Computed values

Compound	Symmetry	System	Method	Remark	Result	experiment
orthorhombic As₃Ga₄InP₂	#44	-2% uniaxial strain along [010]	DFT (PBEsol)	-	electron effective mass m* 0.05 m0	-
Ta6Pd7	R-3m	-	EAM (force field)	-	average volume per atom 17 A^3/atom	-
TiZr2C2	Immm	+1% biaxial strain in the (001) plane	HSE06 hybrid DFT	-	average volume per atom 14 A^3/atom	-
Ni3AgCu2In2	R3m	-	r2SCAN+rVV10	-	density of states within about 0.2 eV of the Fermi energy 0.543 states/eV per atom	-
Mn3Sn2	Pnma	-2.25% biaxial strain in the (001) plane, other dimensions held	r2SCAN meta-GGA	-	density of states within about 0.4 eV of the Fermi energy 0.674 states/eV per atom; spin polarisation near the Fermi level -26.93 %; largest local spin magnetic moment μ_spin 3.061 μ_B	unstrained Mn3Sn2 (Pnma): ordered moment = 3 μB (powder, for Mn, neutron diffraction at low temperature)
monoclinic ordered GeSe₀.₅Te₀.₅	#11	+3.38% shear strain between [100] and [010]	r2SCAN+rVV10	-	calculated energy band gap 0.3 eV	-
CrIr2Ni9	P4/mmm	-	r2SCAN meta-GGA	-	transverse wave speed cT in a polycrystalline solid 2.967 km/s; ΘD (elastic) 436.8 K	-
tetragonal K₂O₇SrTa₂	#139	-	HLE17	-	electron effective mass m* 0.50 m0	-
ilmenite-type ZnGeO3	R-3	+3% shear strain between [1-100] and [0001]	DFT (PBEsol)	-	calculated minimum direct energy gap 2.487 eV	-
monoclinic Co₇Ta₂	#12	-	DFT-LDA	doubtful: it includes the strain energy of another functional's geometry	enthalpy of formation -0.2 eV per atom	-
cubic Co₄PtTi	#216	-	DFT-LDA	-	density of states within about 0.2 eV of the Fermi energy 1.662 states/eV per atom; spin polarisation near the Fermi level -59.06 %; modulus of rigidity (Hill average) 97.74 GPa; modulus of elasticity (Hill average) 257.1 GPa; elastic stiffness constant C11 355.1 GPa; elastic stiffness constant C12 170.9 GPa	-
tantalum disulphide (TaS₂)	-	two-dimensional crystal	DFT (PBEsol)	-	work function φ 5.1 eV	-
tetragonal Al₂CdTe₄	#111	on the lattice of ZnAl2Te4	PET-OMAD-S (machine-learned potential)	-	elastic stiffness constant C44 22.67 GPa; ν (Hill average) 0.315; speed of sound (longitudinal, polycrystalline) 3.499 km/s; transverse wave speed cT in a polycrystalline solid 1.818 km/s; ΘD (elastic) 195.5 K	-
monoclinic BaGd₂S₃	#12	-	DFT (PBEsol)	-	density of states within about 0.4 eV of the Fermi energy 1.181 states/eV per atom; largest local spin magnetic moment μ_spin 6.891 μ_B	-
h-BN	P63/mmc	-1.2% uniaxial strain along [1-100]	rSCAN	-	calculated energy band gap 4.2 eV	unstrained BN (hexagonal, P63/mmc): band gap = 6.4 eV (approximate)
tetragonal BeHg₃Te₄	#115	-	SevenNet-0 (machine-learned potential)	-	modulus of rigidity (Hill average) 10.53 GPa; modulus of elasticity (Hill average) 29.01 GPa; elastic stiffness constant C11 55.40 GPa; elastic stiffness constant C12 26.53 GPa; elastic stiffness constant C13 34.89 GPa; elastic stiffness constant C33 53.08 GPa	-
high-temperature tetragonal La₂NiO₄	-	+3% uniaxial strain along [001]	DFT (PBEsol)	not the ground state; doubtful	average volume per atom 13 A^3/atom	unstrained La2NiO4 (I4/mmm): volume = 13.52 Å³/atom (diffraction)
orthorhombic Cd₂SSe₂Zn	#36	-	HSE06 hybrid DFT	-	calculated minimum direct energy gap 2.000 eV	-
cubic FeGeIrMo	#216	-	OFR2	not the ground state	magnetization M 0.7 μ_B/atom	-
Li4PtO4	I4/m	-	DFT (PBEsol)	doubtful: the cell is unstable against strain in DFT	elastic stiffness constant C44 35.05 GPa; ν (Hill average) 0.325	-
tetragonal Au₂BInS₄	#82	-	HSE06 hybrid DFT	-	density 6.801 g/cm³; mean nearest-neighbour distance 2.150 Å; lattice parameter along the a axis 5.525 Å; unit cell dimension c 10.36 Å; average distance from the Au site to its 4 nearest neighbors 2.524 Å	-
tetragonal AlTi₅W₄	#123	-	HSE06 hybrid DFT	-	density of states within about 0.2 eV of the Fermi energy 0.915 states/eV per atom	-
monoclinic ordered CdS₀.₇₅Te₀.₂₅	#6	-	DFT (PBEsol)	-	enthalpy of formation -0.5 eV per atom	-
3R-AgO₂Sc	-	-	mTASK	-	electron effective mass m* 0.61 m0	-
orthorhombic Fe₂Ni₅Pd	#55	-1% biaxial strain in the (001) plane	N12	-	density of states within about 0.4 eV of the Fermi energy 0.989 states/eV per atom; spin polarisation near the Fermi level -66.81 %; largest local spin magnetic moment μ_spin 2.798 μ_B	-
monoclinic Ge₃La₃Ru₂	#12	-	r2SCAN+D3(BJ)	-	enthalpy of formation -0.7 eV per atom	-
orthorhombic B₄UW	#65	-	HSE06 hybrid DFT	-	magnetization M 0.3 μ_B/atom	-
Sc3Cd2In	P4/mmm	+2.4% biaxial strain in the (100) plane, other dimensions held	BEEF-vdW	-	density of states within about 0.2 eV of the Fermi energy 1.078 states/eV per atom; E_strain 9.336 meV/atom; direction-averaged in-plane stress σip (positive for tension) 2.848 GPa	-
orthorhombic CrHf₂MnZr₂	#63	on the lattice of Zr2CrTi2Mn	HISS	doubtful: it relaxed to a cell whose proportions differ from the given one's by over 8%	calculated energy band gap 0.0 eV	-
rhombohedral Hf₂InN	#166	+2% uniaxial strain along [11-20]	DFT (PBEsol)	-	density of states within about 0.2 eV of the Fermi energy 0.408 states/eV per atom; mean Fermi velocity ⟨vF⟩ 4.356 10⁵ m/s; E_strain 4.476 meV/atom; axial stress under uniaxial loading (tensile positive) 4.055 GPa	-
trigonal In₂Rh₂Sn	#164	-	vdW-DF3-opt1	-	density of states within about 0.2 eV of the Fermi energy 0.444 states/eV per atom	-
rhombohedral Br₂Pb₂S	#166	-	evGW0@r2SCAN	-	calculated minimum direct energy gap 2.382 eV	-